{"formula": "C24H12F6", "sg": "P-1", "xc": "rVV10", "lattice constant a [Å]": 9.236, "lattice constant b [Å]": 9.802, "lattice constant c [Å]": 9.984, "density [g/cm³]": 1.612, "mean distance to the nearest neighbour [Å]": 1.209, "experimental value": "a = 9.624, b = 9.777, c = 10.267 Å (single crystal, 293 K, single-crystal X-ray diffraction, on the paper's own axes)"}
{"formula": "ZrRh4Ga3", "sg": "R-3m", "case": "biaxially strained by +1% in the (0001) plane", "xc": "DFT-r2SCAN", "lattice constant a [Å]": 4.402, "lattice constant c [Å]": 21.05, "density [g/cm³]": 10.04, "mean distance to the nearest neighbour [Å]": 2.569, "shortest distance from Zr to its first shell of neighbours [Å]": 2.705, "longest distance from Zr to its first shell of neighbours [Å]": 3.068}
{"formula": "PdAu6Ga", "sg": "I4/mmm", "xc": "DFT-r2SCAN", "lattice constant a [Å]": 3.996, "lattice constant c [Å]": 16.95, "density [g/cm³]": 16.66, "mean distance to the nearest neighbour [Å]": 2.827}
{"formula": "NaIn4I5", "sg": "R-3m", "case": "+3.6% biaxial strain in the (0001) plane", "xc": "DFT-HSE06", "lattice constant a [Å]": 5.052, "lattice constant c [Å]": 58.08, "density [g/cm³]": 4.335, "mean distance to the nearest neighbour [Å]": 3.482, "shortest distance from Na to its first shell of neighbours [Å]": 3.373, "longest distance from Na to its first shell of neighbours [Å]": 3.373}
{"formula": "CoCu5Al", "sg": "I4mm", "xc": "DFT-PBEsol", "lattice constant a [Å]": 2.601, "lattice constant c [Å]": 24.14, "density [g/cm³]": 8.207, "mean distance to the nearest neighbour [Å]": 2.509}
{"formula": "Cu2InGa4", "sg": "C2/m", "case": "-1.5% biaxial strain in the (100) plane", "xc": "DFT-r2SCAN", "lattice constant a [Å]": 8.354, "lattice constant b [Å]": 5.030, "lattice constant c [Å]": 6.035, "density [g/cm³]": 7.292, "mean distance to the nearest neighbour [Å]": 2.534, "shortest distance from Ga to its first shell of neighbours [Å]": 2.485}
{"formula": "Ca2HfZrSb4", "sg": "P2/m", "xc": "DFT-r2SCAN", "lattice constant a [Å]": 7.314, "lattice constant b [Å]": 4.217, "lattice constant c [Å]": 7.708, "density [g/cm³]": 6.161, "mean distance to the nearest neighbour [Å]": 2.990, "β of the conventional cell [°]": 108.4}
{"formula": "hexagonal ZnIn2S4", "sg": "P63mc", "xc": "rev-vdW-DF2", "lattice constant a [Å]": 3.897, "lattice constant c [Å]": 24.63, "density [g/cm³]": 4.339, "mean distance to the nearest neighbour [Å]": 2.459, "experimental value": "a = 3.85, c = 24.68 Å (polytype IIb, 300 K); ZnIn2S4 (layered hexagonal): density = 4.38 g/cm³"}